| formula | space group | case | theory | volume per atom [A^3/atom] | expt. |
|---|---|---|---|---|---|
| Ge2 Mo1 Ti1 | No. 187 | - | r2SCAN | 15.9 | - |
| AlInMnNi | P4mm | 1 + 1 superlattice | PET-OMat-S (machine-learned potential) | 14.4 | - |
| TiPtSiGe | Pm | 1 + 1 superlattice | PET-OMAD-S (machine-learned potential) | 15.7 | - |
| C4 Hf1 Si2 Ti1 | No. 156 | 2 + 2 superlattice | PBEsol | 12.3 | - |
| Al1 Bi1 In1 P1 | No. 156 | - | PBE | 29.2 | - |
| Ni2 S1 Se1 | No. 187 | 3 + 3 superlattice | PET-OMat-S (machine-learned potential) | 14.4 | - |
| CuAu-ordered Ga₂PAs | - | - | MACE-MPA-0 (machine-learned potential) | 22.2 | - |
| wurtzite aluminum nitride | No. 186 | - | PET-MAD-S 1.6 (machine-learned potential) | 10.4 | volume = 10.43 Å³/atom (diffraction) |
| Ge2 Si1 Ti1 | No. 115 | 2 + 2 superlattice | MACE-MPA-0 (machine-learned potential) | 24.0 | - |
| Br1 Cl1 Li2 | No. 166 | 2 + 2 superlattice | revPBE+D3(BJ) | 17.5 | - |
| Ca1 Cd1 Cl2 H2 O2 | No. 156 | 2 + 2 superlattice | PBE | 16.3 | - |
| As2 Ba1 Pt2 Sr1 | No. 187 | 4 + 4 superlattice | LDA | 23.8 | - |
| Al4 Co1 Cu2 Ni1 | No. 123 | 1 + 1 superlattice | PBE | 12.6 | - |
| alpha-ferrous sulphate | - | - | PBE | 12.0 | FeSO4 (Pnma): volume = 11.81 Å³/atom (293 K, diffraction) |
| C4 Hf1 Nb1 Si2 | No. 156 | 1 + 1 superlattice | PBEsol | 12.6 | - |
| TiAl (titanium aluminide) | No. 187 | 1 + 1 superlattice | EAM (force field) | 16.6 | - |
| Co1 Ni2 Pt2 | No. 160 | - | PET-OMat-S (machine-learned potential) | 13.0 | - |
| Cd2 Hg1 S2 Se2 Zn1 | No. 160 | 2 + 2 superlattice | AM05 | 25.9 | - |
| Cr | Im-3m | - | PBEsol | 11.1 | volume = 11.99 Å³/atom (diffraction) |
| ZnCdTe2 | P-4m2 | - | PBEsol | 31.0 | - |
| Ge1 S1 Se1 Sn1 | No. 8 | 4 + 4 superlattice | PET-OMAD-S (machine-learned potential) | 23.4 | - |
| cubic strontium titanium oxide | - | - | PBEsol | 11.9 | volume = 11.85 Å³/atom (diffraction) |
| Al₂CO (aluminum monoxycarbide) | No. 160 | - | PBEsol | 11.4 | - |
| Hf2SiGeO8 | I-4 | - | SevenNet-l3i5 (machine-learned potential) | 10.2 | - |
| Ga2 P1 Sb1 | No. 160 | - | PET-OMat-S (machine-learned potential) | 25.3 | - |
| orthorhombic SiS2 | Ibam | - | r2SCAN+D3(BJ) | 24.1 | volume = 24.65 Å³/atom (diffraction) |
| Al1 Ga4 In1 P6 | No. 156 | 1 + 1 superlattice | PW91 | 22.0 | - |
| NbC (niobium(IV) carbide) | No. 187 | - | WC | 11.3 | NbC (Fm-3m): volume = 11.16 Å³/atom (diffraction) |
| rock-salt HfN | Fm-3m | - | PBEsol | 11.4 | volume = 11.53 Å³/atom (diffraction) |
| CoNiSSe | P3m1 | 1 + 1 superlattice | r2SCAN | 13.8 | - |
| Bi1 Li2 S4 Sb1 | No. 51 | 2 + 2 superlattice | vdW-DF-C09 | 21.0 | - |
| Ce1 Cu2 Ge1 Si1 | No. 107 | - | PBEsol | 16.4 | - |